DFT results

Q: What does evGW0@PBEsol give for dinitrogen monoxide (space group Pnma, no. 62)?
A: The calculated band gap is 11.30 eV.

Q: What does MGGAC give for Ag2PbGeS2Se2 (space group C2, no. 5)?
A: The calculated band gap is 1.27 eV.

Task: estimate the r²SCAN result for In2Sc3N5 (space group C2/m) (on the lattice of Y2Sc3N5).
Answer: calculated band gap 1.53 eV

Q: What does AK13 give for ordered Hf0.5Ti0.5S3 (space group Pm, no. 6)?
A: The calculated band gap is 1.19 eV.

Q: What does SOGGA give for Ba2ScAsO6 (space group Fm-3m, no. 225)?
A: The calculated band gap is 2.90 eV.

Q: What does rVV10 give for ordered Zr0.5Ti0.5Se2 (space group P2/m, no. 10) (-1% uniaxial strain along [010])?
A: The calculated band gap is 0.00 eV.

Task: estimate the BEEF-vdW result for RuAsTe (space group P2_1/c, no. 14).
Answer: calculated band gap 0.78 eV

Task: estimate the HISS+SOC result for SAt (space group P-1) (on the lattice of SeAt).
Answer: calculated band gap 1.73 eV

Q: What does GW (G0W0 from PBE) give for MgCdZn3Se5 (space group R3m, no. 160)?
A: The calculated band gap is 2.03 eV.

Q: What does HSE give for ScGaAlN3 (space group Imm2, no. 44) (-1% biaxial strain in the (001) plane)?
A: The calculated band gap is 2.84 eV.

Task: estimate the r²SCAN result for ZnInF6 (space group R-3).
Answer: calculated band gap 0.00 eV

Q: What does GGA-PBEsol give for Ga8AsN7 (space group P3m1, no. 156)?
A: The calculated band gap is 0.49 eV.

Q: What does HSE give for dinickel boride (space group I4/mcm, no. 140) (at 4.5 GPa)?
A: The calculated band gap is 0.00 eV.
As measured, Ni2B (I4/mcm) at ambient pressure has a band gap of 0 eV (metallic, no gap).

Q: What does GGA-PBEsol give for La2Ag4Zn3In (space group Amm2)?
A: The calculated band gap is 0.00 eV.

Task: estimate the r2SCAN+D3(BJ) result for Hf2V2W3 (space group R-3m, no. 166).
Answer: calculated band gap 0.00 eV

Task: estimate the PBE0-1/3 result for KTaN2 (space group I-42d, no. 122).
Answer: calculated band gap 4.96 eV
Measurements on KTaN2 (Pbca) find a band gap of 2.5 eV (powder, diffuse reflectance).

Q: What does HSE give for K2Ag2ZrS4 (space group C222, no. 21)?
A: The calculated band gap is 2.78 eV.

Task: estimate the rSCAN result for CaInSnH (space group P3m1, no. 156).
Answer: calculated band gap 0.44 eV

Task: estimate the GGA-PBEsol result for Rh4NiPtAl6 (space group I4/mmm, no. 139).
Answer: calculated band gap 0.00 eV

Q: What does r2SCAN+SOC give for Mg4ZnCd3Hg4 (space group P-43m, no. 215)?
A: The calculated band gap is 0.00 eV.

Task: estimate the RS-DDH result for ordered Mg0.75Zn0.25Se (space group R-3m, no. 166).
Answer: calculated band gap 1.82 eV

Task: estimate the revPBE0 result for Sc2InN3 (space group I4/mmm, no. 139).
Answer: calculated band gap 2.38 eV

Q: What does SG4 give for TiTaIr2 (space group Pm, no. 6) (on the lattice of ZrTaIr2)?
A: The calculated band gap is 0.00 eV.

Task: estimate the SCAN result for Cu2ZnGeS3Te (space group Cm, no. 8) (+3% shear strain between [001] and [010]).
Answer: calculated band gap 0.39 eV

Q: What does MN12-SX give for KAgZn3S4 (space group Cm, no. 8)?
A: The calculated band gap is 2.05 eV.

Q: What does DD-RSH-CAM give for BiGaO3 (space group R3c, no. 161)?
A: The calculated band gap is 5.06 eV.

Q: What does HISS give for MoPt2Au2 (space group P-3m1, no. 164)?
A: The calculated band gap is 0.00 eV.

Q: What does r2SCAN0 give for Sc5Y3N8 (space group R-3m, no. 166)?
A: The calculated band gap is 1.86 eV.

Q: What does r2SCAN+rVV10 give for Cd2MnI6 (space group P-31m) (on the lattice of Ca2MnI6)?
A: The calculated band gap is 2.23 eV.

Q: What does r²SCAN give for Ba3PbSn2O9 (space group P-3m1, no. 164)?
A: The calculated band gap is 0.41 eV.

Task: estimate the r2SCAN-L result for WInO4 (space group P2_1/c, no. 14) (-3.6% uniaxial strain along [100]).
Answer: calculated band gap 0.00 eV

Task: estimate the evGW0@r2SCAN result for NaAg2TlCl6 (space group R3, no. 146).
Answer: calculated band gap 2.79 eV